Simulation summary

Q: What does SCAN give for AlTi₂N MAX phase?
A: The B0 is 168 GPa.
Experimentally, it has a bulk modulus of 169 GPa (powder, synchrotron X-ray diffraction in a diamond anvil cell to about 50 GPa).

Task: estimate the HSE06+D3 result for rhombohedral Cr₂O₃ in R-3c, no. 167.
Answer: computed bandgap energy 4.57 eV
When it is measured, the band gap is 3.3 eV (crystalline).

Task: estimate the AM05 result for defect chalcopyrite Ga₂HgS₄.
Answer: volume per atom 22.7 Å³/atom
When it is measured, the volume is 22.21 Å³/atom (diffraction).

Q: What does revPBE+D3 give for CsCl-type CsBr?
A: The highest Γ phonon frequency (with NAC) is 105 cm^-1 and the LO(Γ) frequency is 105 cm^-1.
As measured, CsBr (Pm-3m) has a zone-centre LO phonon of 113 cm⁻¹ (CsCl type).